Simulation summary

crystal & space group & method & remark & magnetic moment [μB per atom] & experimental value \\
\hline
U-V compound U$_2$V & P6/mmm, no. 191 & r2SCAN & - & 0.00 & - \\
hafnium vanadium nitride (Hf$_2$VN$_3$) & P$\bar{3}$m1, no. 164 & r2SCAN & - & 0.00 & - \\
Na6OTe2 & P-3m1 & r2SCAN & - & 0.00 & - \\
Sr-Zn-Al compound SrZnAl & P6$_3$/mmc, no. 194 & r2SCAN & - & 0.00 & - \\
Na$_2$AgCd$_2$O$_2$F$_3$ & I4mm, no. 107 & r2SCAN & - & 0.00 & - \\
fluorite-type PtAl$_2$ & Fm$\bar{3}$m, no. 225 & PBE & - & 0.00 & - \\
SrTcSi & P4/nmm & PBE & - & 0.00 & - \\
BiBO$_3$ & R$\bar{3}$c, no. 167 & HSE06+D3 & - & 0.00 & - \\
LiCu2AsSe4 & I-4 & r2SCAN & - & 0.00 & - \\
rubidium cadmium gold selenide (RbCdAuSe$_2$) & Cmme, no. 67 & r2SCAN+rVV10 & - & 0.00 & - \\
Mn3Fe5Co8 & Pm-3m & r2SCAN & - & 2.32 & - \\
V-Cr-Rh compound VCrRh$_6$ & P4/mmm, no. 123 & r2SCAN & - & 0.22 & - \\
Tb2Ti2O5S2 & I4/mmm & PBE & 4f moments left out & 0.00 & - \\
lanthanum lutetium antimonide (LaLuSb) & I4/mmm, no. 139 & r2SCAN & - & 0.00 & - \\
γ-GeSi$_2$N$_4$ & - & PBE & - & 0.00 & - \\
Mg-Ni-Al compound Mg$_2$NiAl & C2/m, no. 12 & r2SCAN & - & 0.00 & - \\
KY5Ag4O10 & R-3m & r2SCAN & - & 0.00 & - \\
manganese molybdenum nitride (MnMo$_2$N$_3$) & P4/mmm, no. 123 & r2SCAN & - & 0.00 & - \\
cerium cadmium fluoride (CeCdF$_6$) & Pmn2$_1$, no. 31 & r2SCAN & - & 0.00 & - \\
Hf$_2$CH & P3m1, no. 156 & r2SCAN & - & 0.00 & - \\
cesium bismuth fluoride (CsBiF$_6$) & Fm$\bar{3}$m, no. 225 & r2SCAN+rVV10 & - & 0.00 & - \\
Cs2FeTiO4 & I-4 & PBE & - & 0.00 & - \\
USbTe & P4/nmm, no. 129 & r2SCAN+rVV10 & the magnetic order is undecided & 0.91 & saturation moment per atom = 0.6433 μB (2 K, vibrating-sample magnetometry) \\
lutetium bismuth fluoride (LuBiF$_6$) & Pmc2$_1$, no. 26 & r2SCAN & - & 0.00 & - \\
HgTe & P3221 & r2SCAN+D4 & - & 0.00 & - \\
BiTeI & P63mc & r2SCAN+D3 & - & 0.00 & - \\
barium iron oxide (Ba$_2$FeO$_4$) & C2/m, no. 12 & r2SCAN & - & 0.00 & - \\
Mn-Co compound Mn$_3$Co & Immm, no. 71 & r2SCAN & the magnetic order is undecided & 0.00 & - \\
K2CoO3 & Cmcm & r2SCAN+rVV10 & - & 0.00 & - \\
ScHf2B6 & P63/mmc & r2SCAN & - & 0.00 & - \\
Cs6V2Cl5F7 & P4/mmm & r2SCAN+U & the magnetic order is undecided & 0.20 & - \\
Li2CaRu3P3 & P4/nmm & PBEsol & - & 0.00 & - \\